DFT (PBE) gives ZnMgGa2Ge2 (P3m1) (same cell size and shape as LiMgGa2Ge2) a density of states within about 0.2 eV of the Fermi energy of 0.333 states/eV per atom. DFT (r2SCAN) predicts that TaTiW2 (Pmmm) has a density of states within about 0.2 eV of the Fermi energy of 1.182 states/eV per atom and a ⟨v_F⟩ of 4.614 10⁵ m/s. DFT (PBEsol) gives face-centered cubic Be a volume of 7.8 Å³ per atom. As measured, Be (P63/mmc) has a volume of 8.11 Å³/atom (diffraction). DFT (PBEsol) gives NbWO5 (Amm2) ((001) in-plane biaxial strain of +2.4%) a volume of 13.9 Å³ per atom. mBJ gives Ca2TiZrO6 (P4/mmm) (2 GPa) (remark: doubtful) a hole effective mass (harmonic mean over directions) of 1.574 m₀. DFT (LDA) predicts that TiMoSe4 (P-6m2) (remark: doubtful: it includes the strain energy of another functional's geometry) has a heat of formation of -0.85 eV/atom. DFT (PBEsol) gives ordered Pb3P0.5As1.5 (R-3m) (remark: doubtful) a N(E_F) of 0.150 states/eV per atom. PET-MAD-S 1.6 (machine-learned potential) gives Sr2HfZrO6 (P4/mmm) (8 GPa) a volume of 13.5 Å³ per atom. DFT (LDA) gives YBaCuFeO5 (P4mm) (+3% uniaxial deformation along [001], cell otherwise fixed) an electron spin polarization in an energy window around E_F of -23.35 %, a largest on-site spin moment of 3.253 μ_B, an energy relative to the unstrained structure of 3.392 meV/atom and a uniaxial tensile stress (negative in compression) of 3.378 GPa. MACE-MPA-0 (machine-learned potential) predicts that Ce2ZrO6 (Immm) ((100) in-plane biaxial strain of +1%) has an energy relative to the unstrained structure of 2.135 meV/atom and an average in-plane stress (σ_xx + σ_yy)/2 (tensile > 0) of 2.659 GPa. DFT (PBEsol) predicts that Sc2V2GeSi (P4mm) (uniaxial strain ε = -2% along [100]) has a magnetic moment of 0.10 μB per atom. PBE+D3(BJ) gives ordered InSe0.75S0.25 (P3m1) an electron band mass of 0.09 m₀. DFT (PBEsol) predicts that MgZnO2 (P3m1) (P3m1 order with 50% unlike pairs) has a ΔE relative to the P3m1 ordered structure (25% unlike pairs) of -4.380 meV/atom. DFT (LDA) gives ordered PtGe0.125Si0.875 (Pm) (remark: doubtful: it includes the strain energy of another functional's geometry) a heat of formation of -0.70 eV/atom. SevenNet-0 (machine-learned potential) gives ScTaO4 (Pc) a bulk modulus B_0 of 139 GPa. PET-MAD-S 1.6 (machine-learned potential) gives Ge4InBi3Te10 (Pm) (remark: without LO-TO splitting) a top zone-centre optical mode of 167 cm^-1. mBJ gives AgNbO3 (Pm-3m) a calculated band gap E_g of 1.67 eV. As measured, AgNbO3 (perovskite) has a band gap of 2.8 eV. GFN1-xTB (tight binding) gives ordered In0.375Ga0.625N (Pm) ((001) in-plane biaxial strain of +1%) a volume of 14.5 Å³ per atom. DFT (PBE) gives TaNbMo3 (R3m) (uniaxial strain ε = +1.2% along [1-100]) a mean transverse normal strain of -0.413 %. DFT (PBE) gives Ga3P2As (C2221) a volume of 21.8 Å³ per atom. DFT (r2SCAN) predicts that a 2D sheet of Sb2SeTe2 has an ionisation energy of 5.04 eV. DFT (PBE) gives Na2LaLuS4 (C2/m) a density ρ of 4.243 g/cm^3, a ⟨d_NN⟩ of 2.781 angstrom, an a of 13.54 angstrom, a b of 4.056 angstrom, a unit cell dimension c of 7.062 angstrom and a β (conventional cell) of 99.87 deg. DFT (PBEsol) predicts that Fe2GeC4 (Fd-3m) (same cell size and shape as Fe2GeO4) has a ⟨d_NN⟩ of 1.969 angstrom and a mean radius of the first coordination shell around the carbon site of 1.955 angstrom. DFT (PBE) gives NiPd (P-3m1) (uniaxial strain ε = -0.75% along [1-100]) a volume of 13.4 Å³ per atom.